First-principles data

formula  space group  case  functional  result  observed
BaMn2P2  I4/mmm  C substituting for P, 1 in 10  PBEsol  cell parameter a 3.748 angstrom; lattice parameter c 12.42 angstrom; ⟨dNN⟩ (dopant site, 4-fold coordination) 1.905 angstrom; atomic volume change ΔΩ/Ω0 -1.595 %  -
ordered W0.5Mo0.5N  P63/mmc, #194  C_N defect, site fraction 1/16  PBEsol  cell parameter a 2.843 angstrom; lattice parameter c 11.38 angstrom; ⟨dNN⟩ (dopant site, 6-fold coordination) 2.157 angstrom; atomic volume change ΔΩ/Ω0 0.198 %  -
ordered GaTe0.5Se0.5  P-6m2, #187  -  PBE+D3(BJ)  cell parameter a 3.932 angstrom; lattice parameter c 16.27 angstrom; ρ_calc 5.276 g/cm³; mean NN distance 2.512 angstrom; mean Se–neighbor distance (3 nearest neighbors) 2.525 angstrom  -
D88 pentavanadium trisilicide  -  -  PBE  cell parameter a 7.116 angstrom; lattice parameter c 4.835 angstrom  a = 7.121, c = 4.832 Å (hexagonal, stabilized by carbon, boron or nitrogen)
Pt3TeSSe4  Cm, #8  Br_Se defect (site 1 of 4), site fraction 1/12  r2SCAN+D3(BJ)  cell parameter a 12.35 angstrom; unit-cell parameter b 3.757 angstrom; lattice parameter c 8.494 angstrom; ⟨dNN⟩ (dopant site, 3-fold coordination) 2.705 angstrom; atomic volume change ΔΩ/Ω0 0.938 %  -
WC-type NbN  P-6m2  Ta substituting for Nb, 1 in 18  r²SCAN  cell parameter a 2.952 angstrom; lattice parameter c 2.877 angstrom; ⟨dNN⟩ (dopant site, 6-fold coordination) 2.216 angstrom; atomic volume change ΔΩ/Ω0 -0.032 %  -
ordered In0.5Al0.5Te  R-3m, #166  -  PBE  cell parameter a 4.160 angstrom; lattice parameter c 23.41 angstrom  -
ordered SnS1.75Se0.25  Cm, #8  As_S defect (site 3 of 7), 14.3% As-doped  r2SCAN+D3(BJ)  cell parameter a 24.17 angstrom; unit-cell parameter b 3.678 angstrom; lattice parameter c 6.564 angstrom; ⟨dNN⟩ (dopant site, 3-fold coordination) 2.749 angstrom; atomic volume change ΔΩ/Ω0 -2.083 %  -
BiSbSTe2  R3m, #160  P_Te defect (next to 3 Bi and 3 S), +1% (0001) epitaxial strain, dopant fraction 1/14  PBE+D3(BJ)  cell parameter a 4.239 angstrom  -
TaMoCN  P3m1  O substituting for N (next to 6 Mo), 25% O  PBE  cell parameter a 2.942 angstrom; lattice parameter c 11.64 angstrom; ⟨dNN⟩ (dopant site, 6-fold coordination) 2.320 angstrom; atomic volume change ΔΩ/Ω0 0.942 %  -
tantalum diarsenide (TaAs2)  C2/m, #12  -  PBEsol  cell parameter a 9.345 angstrom; unit-cell parameter b 3.373 angstrom; lattice parameter c 7.755 angstrom; angle between the a and c axes of the conventional cell 119.7 deg  a = 9.343, b = 3.386, c = 7.762 Å (monoclinic C2/m, X-ray powder diffraction, on the paper's own axes)
Bi3Sb3Se4Te5  P1, #1  I_Se defect (site 3 of 4), site fraction 1/8  PBE+D3(BJ)  cell parameter a 4.277 angstrom; unit-cell parameter b 10.20 angstrom; lattice parameter c 11.22 angstrom; ⟨dNN⟩ (dopant site, 6-fold coordination) 3.309 angstrom; atomic volume change ΔΩ/Ω0 2.156 %  -
ScCrC2  P63/mmc, #194  -  PBEsol  cell parameter a 3.221 angstrom; lattice parameter c 8.951 angstrom  -
LaPt2Zn  P63/mmc  Al substituting for Zn (site 1 of 3), 1 in 6  PBEsol  cell parameter a 5.562 angstrom; lattice parameter c 16.51 angstrom; ⟨dNN⟩ (dopant site, 6-fold coordination) 2.577 angstrom; atomic volume change ΔΩ/Ω0 0.186 %  -
NbWS3Se  P3m1, #156  Mo_Nb defect, site fraction 1/4  PBE+D3(BJ)  cell parameter a 3.235 angstrom; lattice parameter c 12.18 angstrom; ⟨dNN⟩ (dopant site, 6-fold coordination) 2.472 angstrom; atomic volume change ΔΩ/Ω0 -1.117 %  -
gallium(II) telluride (GaTe)  -  2D sheet  PBEsol  cell parameter a 4.058 angstrom; height difference Δz between the highest and lowest atoms 4.981 angstrom  -